Calculated properties

crystal	symmetry	theory	remark	result	observed
RuCoNi<sub>2</sub>Si<sub>8</sub>	Cmmm, No. 65	GFN1-xTB (tight binding)	-	G<sub>VRH</sub> 15.51 GPa; Hill Young's modulus E<sub>H</sub> 44.67 GPa; Poisson's ratio (Hill) 0.440; longitudinal wave velocity of the polycrystalline aggregate 5.541 km s⁻¹; aggregate shear-wave velocity V<sub>S</sub> 1.818 km s⁻¹; θ<sub>D</sub>^el 250.9 K	-
cubic VFeSb	-	WC	-	G<sub>VRH</sub> 62.90 GPa; Hill Young's modulus E<sub>H</sub> 168.8 GPa; elastic constant C<sub>11</sub> 307.9 GPa; elastic constant C<sub>12</sub> 112.7 GPa; elastic constant C<sub>44</sub> 46.53 GPa	-
bct Sn	I4/mmm	SevenNet-l3i5 (machine-learned potential)	doubtful: it relaxed to a cell whose proportions differ from the given one's by over 8%	G<sub>VRH</sub> 1.67 GPa; Hill Young's modulus E<sub>H</sub> 4.96 GPa; Poisson's ratio (Hill) 0.482; longitudinal wave velocity of the polycrystalline aggregate 2.629 km s⁻¹; aggregate shear-wave velocity V<sub>S</sub> 0.487 km s⁻¹; θ<sub>D</sub>^el 54.63 K	Sn (I41/amd): Young's modulus = 53.94 GPa (polycrystal, 298 K), Poisson's ratio = 0.36, longitudinal speed of sound = 3.32 km/s (293 K, isotropic solid), transverse speed of sound = 1.67 km/s (298 K); Sn (phase not stated): Debye temperature = 195 K (calorimetric, low temperature); Sn (β, I41/amd): shear modulus = 18.4 GPa (293 K)
ordered BaNb<sub>0.5</sub>Ta<sub>0.5</sub>O<sub>3</sub>	P4/mmm, No. 123	MACE-MPA-0 (machine-learned potential)	-	G<sub>VRH</sub> 74.58 GPa; Hill Young's modulus E<sub>H</sub> 193.7 GPa; elastic constant C<sub>11</sub> 297.3 GPa; elastic constant C<sub>12</sub> 92.29 GPa; elastic constant C<sub>13</sub> 93.12 GPa; elastic constant C<sub>33</sub> 293.2 GPa	-
Al6P2As3Sb	P3m1	PET-OMat-S (machine-learned potential)	-	G<sub>VRH</sub> 37.46 GPa; Hill Young's modulus E<sub>H</sub> 96.58 GPa; elastic constant C<sub>11</sub> 133.0 GPa; elastic constant C<sub>12</sub> 59.10 GPa; elastic constant C<sub>13</sub> 42.84 GPa; elastic constant C<sub>33</sub> 132.6 GPa	-
NiO	F-43m, No. 216	PET-OMat-S (machine-learned potential)	-	G<sub>VRH</sub> 3.65 GPa; Hill Young's modulus E<sub>H</sub> 10.86 GPa; elastic constant C<sub>11</sub> 125.6 GPa; elastic constant C<sub>12</sub> 123.4 GPa; elastic constant C<sub>44</sub> 7.63 GPa; Poisson's ratio (Hill) 0.485	NiO (Fm-3m): shear modulus = 90.77 GPa (single crystal, 298 K), Young's modulus = 231.9 GPa (single crystal, 298 K); NiO (R-3m): Poisson's ratio = 0.28 (single crystal, 298 K, Voigt-Reuss-Hill average of measured pseudocubic elastic constants)
Cd<sub>3</sub>SSe<sub>2</sub>	I-4m2, No. 119	Stillinger-Weber (force field)	-	G<sub>VRH</sub> 34.25 GPa; Hill Young's modulus E<sub>H</sub> 85.34 GPa; elastic constant C<sub>11</sub> 104.2 GPa; elastic constant C<sub>12</sub> 26.45 GPa; elastic constant C<sub>13</sub> 37.16 GPa; elastic constant C<sub>33</sub> 93.67 GPa	-
ordered Ge<sub>0.2</sub>Si<sub>0.8</sub>C	R3m, No. 160	PET-OMAD-S (machine-learned potential)	-	G<sub>VRH</sub> 167.3 GPa; Hill Young's modulus E<sub>H</sub> 395.1 GPa; elastic constant C<sub>11</sub> 454.5 GPa; elastic constant C<sub>12</sub> 107.6 GPa; elastic constant C<sub>13</sub> 57.14 GPa; elastic constant C<sub>33</sub> 502.7 GPa	-
alpha-quartz SiO2	P3221	AM05	-	G<sub>VRH</sub> 42.07 GPa; Hill Young's modulus E<sub>H</sub> 84.94 GPa; elastic constant C<sub>11</sub> 80.40 GPa; elastic constant C<sub>12</sub> -4.39 GPa; elastic constant C<sub>13</sub> 5.93 GPa	shear modulus = 44.1 GPa (single crystal, Hill average of measured single-crystal constants), Young's modulus = 76 GPa (quartz, single crystal, whisker, tensile along whisker axis), C11 = 86.7 GPa (quartz, single crystal, 293 K), C12 = 7.04 GPa (quartz, trigonal, single crystal, 298 K), C13 = 12 GPa (α-quartz, single crystal, 293 K, ultrasonic)
GaB3N2As2	P3m1	GFN1-xTB (tight binding)	-	G<sub>VRH</sub> 37.94 GPa; Hill Young's modulus E<sub>H</sub> 105.5 GPa; elastic constant C<sub>11</sub> 209.7 GPa; elastic constant C<sub>12</sub> 197.5 GPa; elastic constant C<sub>13</sub> 65.04 GPa; elastic constant C<sub>33</sub> 379.5 GPa	-
Ni4SiHf3	Pm	PET-OMat-S (machine-learned potential)	-	G<sub>VRH</sub> 38.83 GPa; Hill Young's modulus E<sub>H</sub> 107.5 GPa; Poisson's ratio (Hill) 0.384; longitudinal wave velocity of the polycrystalline aggregate 4.322 km s⁻¹; aggregate shear-wave velocity V<sub>S</sub> 1.876 km s⁻¹; θ<sub>D</sub>^el 255.7 K	-
ordered Sn<sub>0.5</sub>Ge<sub>0.5</sub>	F-43m, No. 216	r²SCAN	-	G<sub>VRH</sub> 35.96 GPa; Hill Young's modulus E<sub>H</sub> 88.49 GPa; elastic constant C<sub>11</sub> 88.87 GPa; elastic constant C<sub>12</sub> 37.60 GPa; elastic constant C<sub>44</sub> 45.11 GPa	-